DFT results

HSE06 gives BaSnS3 (Pnma) a lattice constant a of 8.596 Å, a lattice constant b of 3.940 Å, a lattice constant c of 14.60 Å, a density of 4.734 g/cm³, a mean distance to the nearest neighbour of 2.649 Å and a shortest distance between two atoms of 2.445 Å. In the lab, it shows a = 8.53, b = 3.93, c = 14.52 Å (on the paper's own axes). In the lab, BaSnS3 (monoclinic) shows a density of 4.14 g/cm³ (experimental).

r2SCAN predicts that H_N in theta-TaN (12.5% H-doped) has a lattice constant a of 2.927 Å, a lattice constant c of 2.912 Å, a mean distance from the doped site to its 6 nearest neighbours of 2.245 Å and a change in volume per atom of 0.355 %.

r2SCAN predicts that W_Ti (site 3 of 3) in Ti₅RhPd₄ (P4/mmm) (substituted fraction x = 1/20) has a lattice constant a of 2.827 Å, a lattice constant c of 19.01 Å, a mean distance from the doped site to its 12 nearest neighbours of 2.778 Å and a change in volume per atom of -0.256 %.

r2SCAN predicts that As substituting for Se in CdZnSSe (Pmn21) (1 in 8) has a lattice constant a of 4.041 Å, a lattice constant b of 7.090 Å, a lattice constant c of 6.689 Å, a mean distance from the doped site to its 4 nearest neighbours of 2.458 Å and a change in volume per atom of -0.131 %.

PBEsol predicts that a (10-10) film of YNb2B6 (about 14 Å thick ({11-20} on the underlying hexagonal axes)) has a lattice constant a of 3.442 Å, a lattice constant b of 5.441 Å, a mean distance to the nearest neighbour of 2.002 Å and a height between the outermost atoms of 12.58 Å.

HSE06 gives In_Fe in LiSr₂Fe₂N₃ (C2/c) (substituted fraction x = 1/8) a lattice constant a of 6.664 Å, a lattice constant b of 11.47 Å, a lattice constant c of 6.787 Å, a mean distance from the doped site to its 3 nearest neighbours of 2.177 Å and a change in volume per atom of 3.393 %.

r2SCAN predicts that Br_Te in Zr₂BTe (P6₃/mmc) (25% Br-doped) has a lattice constant a of 3.640 Å, a lattice constant c of 13.37 Å, a mean distance from the doped site to its 6 nearest neighbours of 2.986 Å and a change in volume per atom of -1.234 %.

r2SCAN predicts that Ba₃Sc₂O₆ (I4/mmm) has a lattice constant a of 4.157 Å, a lattice constant c of 21.41 Å, a density of 5.368 g/cm³, a mean distance to the nearest neighbour of 2.215 Å and a mean distance from Sc to its 5 nearest neighbours of 2.082 Å.

PBEsol gives Mn₂Ge (I4/mmm) a lattice constant a of 3.516 Å, a lattice constant c of 12.29 Å, a density of 7.980 g/cm³, a mean distance to the nearest neighbour of 2.434 Å and a shortest distance between two atoms of 2.416 Å.

r2SCAN gives Cs_Ba (4-fold site) in palmierite-type Ba₃Nb₂O₈ (substituted fraction x = 1/6) a lattice constant a of 6.104 Å, a lattice constant c of 21.76 Å, a mean distance from the doped site to its 4 nearest neighbours of 2.895 Å and a change in volume per atom of 3.323 %.

r2SCAN predicts that Li_V (12-fold site) in V₃B₂ (P4/mbm) (substituted fraction x = 1/18) has a lattice constant a of 5.691 Å, a lattice constant c of 3.005 Å, a mean distance from the doped site to its 12 nearest neighbours of 2.494 Å and a change in volume per atom of -0.388 %.

r2SCAN predicts that Ir_Ti in LT-TiPtGe (substituted fraction x = 1/8) has a lattice constant a of 5.956 Å, a mean distance from the doped site to its 4 nearest neighbours of 2.595 Å and a change in volume per atom of 0.343 %.

r2SCAN predicts that KCu2BiCl6 (R-3) has a lattice constant a of 6.896 Å and a lattice constant c of 21.02 Å.

r²SCAN+D3(BJ) predicts that BiSb₅Se₂Te₇ (P3m1) has a lattice constant a of 4.243 Å and a lattice constant c of 30.61 Å.

HSE06 gives Ir_Si (site 1 of 2) in SiO₂ (Ibam) (8.33% Ir-doped) a lattice constant a of 5.087 Å, a lattice constant b of 10.80 Å, a lattice constant c of 9.020 Å, a mean distance from the doped site to its 4 nearest neighbours of 1.893 Å and a change in volume per atom of 1.135 %.

r2SCAN predicts that AgZn₂InS₄ (I-42m) has a lattice constant a of 5.588 Å and a lattice constant c of 11.23 Å.

HSE06 gives Ag_Mg in MgAl₂GeO₆ (C2/c) (substituted fraction x = 1/4) a lattice constant a of 8.767 Å, a lattice constant b of 10.37 Å, a lattice constant c of 5.577 Å, a mean distance from the doped site to its 6 nearest neighbours of 2.383 Å and a change in volume per atom of 1.840 %.

r2SCAN predicts that Hg_In in LaZnIn (P6₃mc) (substituted fraction x = 1/8) has a lattice constant a of 4.761 Å, a lattice constant c of 7.872 Å, a mean distance from the doped site to its 3 nearest neighbours of 2.801 Å and a change in volume per atom of -0.173 %.

r2SCAN predicts that Hf3Zr4TaN8 (R-3m) has a lattice constant a of 6.407 Å and a lattice constant c of 15.77 Å.

HSE06 predicts that BaCaSn₂O₆ (Pmn2₁) has a lattice constant a of 8.063 Å, a lattice constant b of 5.775 Å and a lattice constant c of 5.705 Å.

r2SCAN predicts that GaAl₅As₃Sb₃ (P3m1) has a lattice constant a of 4.193 Å and a lattice constant c of 20.57 Å.

HSE06 gives Fr4TeO5 (I4) a lattice constant a of 9.105 Å and a lattice constant c of 6.256 Å.

PBEsol predicts that In substituting for Al in NiAl2O4 (I41/amd) (1 in 8) has a lattice constant a of 5.787 Å, a lattice constant c of 8.146 Å, a mean distance from the doped site to its 6 nearest neighbours of 2.139 Å and a change in volume per atom of 3.768 %.

r2SCAN gives Ni_Rh in Mg₅RhAg (P4/mmm) (substituted fraction x = 1/4) a lattice constant a of 4.532 Å, a lattice constant c of 6.666 Å, a mean distance from the doped site to its 8 nearest neighbours of 2.661 Å and a change in volume per atom of -0.377 %.